Computed values

MnNbC2 (10-10) surface in P6_3/mmc, 12.2 Å thick | r2SCAN (remark: doubtful) | theoretical band gap Eg 0.00 eV
ScGaO3 in C2/m, (100) surface, 18.8 Å film | LDA (remark: doubtful: it includes the strain energy of another functional's geometry) | surface energy σ 0.79 J m⁻²
TiSnS2Se2 in P3m1, Cl substituting for S (next to 3 Sn), 1 in 8 | r2SCAN+D3(BJ) (remark: doubtful) | net spin magnetisation per cell 0.335 μB | largest single-site spin moment (m_max) 0.119 μB
GeAs, sheet | PBEsol | electron affinity 3.76 eV
Cu2GaAlS4 in I-4, neutral Cu vacancy defect (site 2 of 2), in-plane strain: +2.25% biaxial, plane: (001), cell size: 32 atoms, μi = μi(pure element) | SevenNet-0 (machine-learned potential) | formation energy 0.27 eV
GaAl3N4 in Pm | HSE06 | theoretical band gap Eg 4.70 eV [observed: Al0.75Ga0.25N (alloy, wurtzite, P63mc): band gap 5.25 eV (film, 300 K, deep-UV photoluminescence)]
TaW (100) surface in Cmmm, 11.2 Å thick | PBE | density of states within about 0.2 eV of the Fermi energy 1.086 states/eV per atom
rutile GeO2 (100) surface, 4.5 Å thick | PBE+D3(BJ) | theoretical band gap Eg 2.44 eV [observed: bulk GeO2 (rutile, P42/mnm): band gap 4.6 eV (single crystal, spectroscopic ellipsometry)]